formula, space group, system, experimental value, method, remark, result
orthorhombic WTe2, -, "atomically thin sheet, thickness 1 layer", "WTe2 (Pmn21): work function = 4.9 eV ((001) face, laser ARPES)", r2SCAN+rVV10, -, vacuum work function 4.65 eV
CuAgB2Se4, I-4, -, -, MACE-MPA-0 (machine-learned potential), -, bulk modulus 81 GPa
Ba3Sc2WO9, P-3m1, "neutral O vacancy (next to 1 W), cell size N_atoms = 30", -, r2SCAN+D3(BJ)-ATM, -, calculated maximum gap around the Fermi energy 1.851 eV; calculated gap between the highest occupied and lowest unoccupied levels 0.181 eV
rhombohedral LaAlO3, R-3c, "W on the La site, 1 out of 8", -, PBEsol, -, unit-cell parameter a 5.346 Å; c lattice constant 13.09 Å; average distance from the dopant site to its 12 nearest neighbors 2.603 Å; volume change per atom 0.054 %
CsHg2InSe4, I222, -, -, HSE06, -, unit-cell parameter a 6.892 Å; b lattice parameter 8.685 Å; c lattice constant 9.620 Å; density 5.564 g/cm^3; mean distance to the closest neighbouring atom 2.649 Å; shortest interatomic contact 2.465 Å
KBH4, P42/nmc, "(001) surface, 6.5 Å film", -, MS2, doubtful: it includes the strain energy of another functional's geometry, surface energy γ 0.13 J/m2
(001) Nb6WMo5 surface, Immm, 13.6 Å thin film, -, PBEsol, -, surface energy γ 2.86 J/m2
Ga3PAs2, C2221, -, -, r2SCAN, -, unit-cell parameter a 5.594 Å; b lattice parameter 16.77 Å; c lattice constant 5.593 Å
(010) ordered GaP0.5Sb0.5 surface, Cm, 6.1 Å thin film, -, HSE06, -, E_vac − E_VBM 5.37 eV
TaCo2Ni, P4/mmm, -, -, r2SCAN+rVV10, -, electronic density of states near the Fermi level (within about 0.4 eV) 0.366 states/eV per atom; spin polarization around the Fermi energy -67.32 %; largest local spin magnetic moment μ_spin 0.622 μ_B
CaSi2O5, P-1, "In substituting for Si (site 5 of 5), 1 in 8", -, r2SCAN+D3(BJ), -, calculated maximum gap around the Fermi energy 3.398 eV; calculated gap between the highest occupied and lowest unoccupied levels 0.987 eV
Ni5Si, Cmmm, "neutral Ni vacancy (site 2 of 3), cell size N_atoms = 36", -, HSE06, -, electronic density of states near the Fermi level (within about 0.4 eV) 0.251 states/eV per atom; spin polarization around the Fermi energy 3.38 %; largest local spin magnetic moment μ_spin 0.797 μ_B
(11-20) Ag2Cu5 surface, R-3m, 4.0 Å thin film, -, LDA, -, vacuum work function 4.73 eV
Ir4Al, -, "(100) film, about 9 Å thick ({310} on the underlying cubic axes), with Co for the outermost Ir", -, HSE12s, -, net magnetic moment μ 0.37 Bohr magnetons per atom
(001) IrCo2 surface, C2/m, 11.6 Å thin film, -, PBEsol, -, vacuum work function 5.35 eV
AgBSe2, I-42d, -, -, PBEsol, -, direction-averaged optical dielectric constant 9.374; polarization-averaged long-wavelength refractive index 3.062
TaAsTe, Immm, "(100) surface, 5.4 Å film", -, r2SCAN, -, surface energy γ 1.00 J/m2
(001) La3GeS2 surface, Immm, 6.3 Å thin film, -, r2SCAN+SOC, -, electronic density of states near the Fermi level (within about 0.2 eV) 0.468 states/eV per atom
YC, C2/m, "(010) surface, 8.7 Å film", -, r2SCAN+SOC, -, electronic density of states near the Fermi level (within about 0.2 eV) 0.733 states/eV per atom
Co4PtAl5, P4/mmm, "neutral Co vacancy (site 2 of 2), cell size N_atoms = 40", -, PBEsol, -, electronic density of states near the Fermi level (within about 0.4 eV) 0.435 states/eV per atom
ZrNiGe half-Heusler, -, -, -, PBEsol, -, second-order elastic constant C44 85.59 GPa; isotropic Poisson ratio (VRH) 0.261; longitudinal acoustic velocity (polycrystalline average) 5.974 km s⁻¹; isotropic aggregate VS 3.398 km s⁻¹; elastic Debye temperature θD 442.3 K
ScFe12, Immm, "neutral Fe vacancy (site 1 of 3), 26-atom cell, Fe-rich growth conditions", -, PBEsol, doubtful: it relaxed to a cell whose proportions differ from the given one's by over 8%, formation enthalpy 1.87 eV
Mn2Al, I4/mmm, "Re on the Mn site, 1 out of 18", -, PBEsol, -, electronic density of states near the Fermi level (within about 0.4 eV) 0.781 states/eV per atom
(110) beta-PtO2 surface, Pnnm, 12.7 Å thin film, -, r2SCAN, -, mean distance to the closest neighbouring atom 1.996 Å; vertical distance between the film's topmost and bottommost nuclei 12.13 Å; shortest interatomic contact 1.984 Å